Calculated properties

## CdK₂GeCl₆ (R3)
DFT (r2SCAN) results
average volume per atom: 27 Å³ per atom

## Cu₂ScYO₂Te₂ (P4mm)
r²SCAN+D3(BJ)-ATM results
average volume per atom: 17 Å³ per atom

## Cd2SnPbPAs3 (P1)
DFT (r2SCAN) results
average volume per atom: 28 Å³ per atom

## yttrium nickel borocarbide (YNi₂B₂C) (I4/mmm)
DFT (r2SCAN) results
average volume per atom: 11 Å³ per atom

## SnMg₃SrN₄ (Cm)
r²SCAN+rVV10 results
average volume per atom: 14 Å³ per atom

## ordered Mg₀.₅Zn₁.₅SiS₄ (R-3m)
DFT (PBEsol) results
average volume per atom: 18 Å³ per atom

## Pt₂Nb (Immm)
DFT (PBEsol) results
average volume per atom: 16 Å³ per atom
experiment: volume 15.60 Å³/atom (diffraction)

## Al₅InAs₃Sb₃ (P3m1)
PET-OMAD-S (machine-learned potential) results
average volume per atom: 27 Å³ per atom

## CoRhP (F-43m)
rev-vdW-DF2 results
average volume per atom: 13 Å³ per atom

## Sr2PtAl (R3m), +2% uniaxial strain along [11-20]
hybrid DFT (HSE06) results
average volume per atom: 35 Å³ per atom

## ordered Rb₁.₂₅Li₀.₇₅O (P-43m)
DFT (r2SCAN) results
average volume per atom: 21 Å³ per atom

## Ta₂S₅ (Cmmm)
DFT (r2SCAN) results
average volume per atom: 25 Å³ per atom

## BiNaK₂ (P6₃/mmc), -3% (0001) biaxial strain
DFT (r2SCAN) results
average volume per atom: 38 Å³ per atom

## Al₂BAs₃ (Imm2), +1% (100) biaxial strain
DFT (r2SCAN) results
average volume per atom: 20 Å³ per atom

## zinc-blende aluminum phosphide
PET-MAD-S 1.6 (machine-learned potential) results
average volume per atom: 21 Å³ per atom

## Sr2Mg2SiGe (P4mm)
DFT (PBEsol) results
average volume per atom: 25 Å³ per atom

## AgRb₂TeH (P4/mmm)
r²SCAN+rVV10 results
average volume per atom: 29 Å³ per atom

## Ag₂BaSi₂ (I4/mmm), +1% (110) biaxial strain
hybrid DFT (HSE06) results
average volume per atom: 22 Å³ per atom

## TaZn2 (I4/mmm)
hybrid DFT (HSE06) results
average volume per atom: 15 Å³ per atom

## Nb₃Ta₄ (I4/mmm)
DFT (PBEsol) results
average volume per atom: 18 Å³ per atom

## copper(I) tetracyanoborate (CuBC₄N₄) (P-43m), -1.6% (001) biaxial strain
DFT (r2SCAN) results
average volume per atom: 16 Å³ per atom

## Heusler SnPd₂Sc (Fm-3m)
DFT (PBEsol) results
average volume per atom: 17 Å³ per atom
experiment: volume 17.19 Å³/atom (diffraction)

## W2IrNi (Pmmm)
hybrid DFT (HSE06) results
average volume per atom: 14 Å³ per atom

## In₂AsN (P4/mmm), under 8 GPa
DFT (PBEsol) results
average volume per atom: 17 Å³ per atom